Computed values

SOGGA11 predicts that a cobalt-on-iron substitution (12-fold site) in Fe$_5$Al$_8$ [I$\bar{4}$3m] (1 in every 10 substituted) (remark: doubtful: it includes the strain energy of another functional's geometry) has an energy of substitution of -0.11 eV.
r2SCAN predicts that a neutral Zr vacancy (site 2 of 2) in ZrCuGa [Imm2] (24-atom cell) has an average nearest-neighbor outward relaxation at the defect site of -0.004 Å and a largest displacement of a host atom of 0.089 Å.
r²SCAN+SOC gives Zn substituting for Cu (5-fold site) in Sr2Cu3InSn4 [P-4m2] (1 in 12) a density of electronic states g(E) within roughly 0.4 eV on either side of the Fermi level of 0.293 states/eV per atom.
PBEsol gives neutral antisite cobalt on the ruthenium sublattice in RuCo$_2$AlC [P4/mmm] (30 atoms per supercell) an average nearest-neighbor outward relaxation at the defect site of -0.103 Å and a largest displacement of a host atom of 0.103 Å.
HSE06 predicts that the (100) surface of YPt2Cu2 [I4/mmm] (5.6 Å film) has a calculated energy band gap of 0.00 eV.
HISS predicts that a neutral zirconium vacancy (site 1 of 2) in Zr$_4$N$_5$ [C2/m] (27 atoms per supercell) has a density of electronic states g(E) within roughly 0.4 eV on either side of the Fermi level of 0.229 states/eV per atom.
r2SCAN gives a gallium-on-silicon substitution (9-fold site) in ScRh$_3$Si$_7$ [R$\bar{3}$c] (1 in every 28 substituted) a density of electronic states g(E) within roughly 0.4 eV on either side of the Fermi level of 0.096 states/eV per atom.
r²SCAN+D3(BJ)-ATM gives a neutral V vacancy (site 2 of 3) in V3Rh5 [Amm2] (32-atom cell, Rh-rich) (remark: doubtful: the cells may be in different spin or electronic states, so their differences needn't come from the stated change) an E$_f$ of 0.79 eV.
PBEsol predicts that LaCe$_5$CoSn$_2$ [Amm2] has an average distance from Ce to its 2 nearest neighbors of 2.958 Å.
PBEsol gives a neutral Al interstitial in Ga6Al2NP7 [Cm] (48-atom cell) (remark: doubtful) a net spin magnetic moment per cell of 0.433 Bohr magnetons and a largest on-site spin moment of 0.031 Bohr magnetons.
optB88-vdW gives RhGa$_4$(001) [P$\bar{4}$2$_1$c] (t$_{film}$ = 6.5 Å) a density of electronic states g(E) within roughly 0.2 eV on either side of the Fermi level of 0.504 states/eV per atom.
r2SCAN gives Zr$_{12}$Al$_5$InN$_6$ [P$\bar{6}$2m] a volumetric mass density of 5.961 g/cm^3, an average distance from each atom to its closest neighbor of 2.447 Å, a lattice parameter a of 5.627 Å, a unit-cell parameter c of 14.51 Å, an average distance from In to its 12 nearest neighbors of 3.146 Å and an average distance from Al to its 12 nearest neighbors of 3.124 Å.
MS-B86bl gives GaSiSn2Bi2 [Pm] (remark: doubtful: it includes the strain energy of another functional's geometry) a mixing enthalpy with respect to I4mm GaSnBi and I4mm SiSnBi of 10.09 meV/atom.
HSE06 predicts that a tellurium-on-astatine substitution in GeBrAt [P3m1] (1 in every 9 substituted) (remark: doubtful: it includes the strain energy of another functional's geometry) has an energy of substitution of 1.70 eV.
PET-OMAD-S (machine-learned potential) predicts that a tin-on-gallium substitution (site 1 of 3) in Sc$_4$Ga$_3$Ge [Pmm2] (1 in every 12 substituted) has an energy of substitution of -0.03 eV.
PET-MAD-S 1.6 (machine-learned potential) predicts that neutral antisite titanium on the niobium sublattice (site 3 of 3) in Nb$_3$TiC$_2$Sn$_2$ [P3m1] (32-atom supercell, referenced to the pure elements) has an E$_f$ of -0.62 eV.
r2SCAN predicts that Mn$_3$B$_4$ [Immm] has a density of electronic states g(E) within roughly 0.2 eV on either side of the Fermi level of 0.275 states/eV per atom, a spin polarisation near the Fermi level of 7.61 % and a largest on-site spin moment of 2.530 Bohr magnetons. When it is measured, the ordered moment is 2.92 μB (orthorhombic, for Mn, 4.2 K, Mn I site).
PBEsol gives ErAg2In [Fm-3m, #225] an average volume per atom of 20.5 Å3/atom. Measurements on it find a volume of 20.37 Å³/atom (diffraction).
optPBE-vdW gives an arsenic-on-silicon substitution (next to 4 Si, 7 Ti and 1 V) in Ti$_7$VSi$_8$ [Pmmm] (1 in every 16 substituted) a density of electronic states g(E) within roughly 0.4 eV on either side of the Fermi level of 0.663 states/eV per atom.
PBEsol gives neutral copper at an interstitial site in Ga$_3$P$_2$As [Cc] (36 atoms per supercell) a calculated largest E$_g$ near the Fermi energy of 0.880 eV and a calculated occupied-unoccupied gap of 0.000 eV.
BEEF-vdW gives a vanadium-on-titanium substitution in TiNb$_2$Cu [P4mm] (1 in every 8 substituted) a density of electronic states g(E) within roughly 0.4 eV on either side of the Fermi level of 1.040 states/eV per atom.
r2SCAN gives Na2PtTe2 [Cmc21] a formation energy per atom of -0.82 eV per atom.
r²SCAN+SOC predicts that Mg$_3$Au$_4$Zn(110) [P4/mmm] (t$_{film}$ = 6.9 Å) has a work function φ of 4.27 eV.
BEEF-vdW predicts that a neutral N vacancy (site 2 of 3) in CsNiC3N3S3 [P21/c] (44-atom cell) has a net spin magnetic moment per cell of 7.003 Bohr magnetons and a largest on-site spin moment of 1.470 Bohr magnetons.
PET-OMAD-S (machine-learned potential) gives the (11-20) surface of Mg4Pd2GaAl [P-6m2] (6.6 Å film) a surface energy per unit area of 1.08 J/m².
PBEsol gives MgCuO2 [Cmme, #67] a density of electronic states g(E) within roughly 0.4 eV on either side of the Fermi level of 0.269 states/eV per atom.
PBEsol predicts that InSnBi [F$\bar{4}$3m] has a formation energy per atom of 0.10 eV per atom.
r²SCAN+rVV10 predicts that Mo$_3$RuCo$_2$Si$_3$(11$\bar{2}$0) [P3m1] (t$_{film}$ = 7.9 Å) has a density of electronic states g(E) within roughly 0.2 eV on either side of the Fermi level of 0.535 states/eV per atom.
r2SCAN gives the (110) surface of rutile VO2 [P42/mnm] (6.4 Å film) a work function φ of 5.56 eV. Experiment gives VO2 (P21/c) a work function of 4.81 eV.
PBEsol gives TaCu [P4/nmm] a density of electronic states g(E) within roughly 0.2 eV on either side of the Fermi level of 0.756 states/eV per atom, an average band velocity magnitude at E$_F$ of 4.562 10⁵ m/s, a modulus of rigidity (Hill average) of 43.29 GPa, a VRH Young's modulus of 120.8 GPa, an elastic constant C$_{11}$ of 260.3 GPa and an elastic constant C$_{12}$ of 165.7 GPa.
r²SCAN+rVV10 predicts that CrBr$_2$(001) [P4$_2$/mnm] (t$_{film}$ = 5.6 Å) has a magnetic moment of 1.33 μ_B/atom.
r²SCAN+SOC predicts that a tantalum-on-indium substitution in PtIn$_2$ [Fm$\bar{3}$m] (1 in every 16 substituted) has a density of electronic states g(E) within roughly 0.4 eV on either side of the Fermi level of 0.453 states/eV per atom.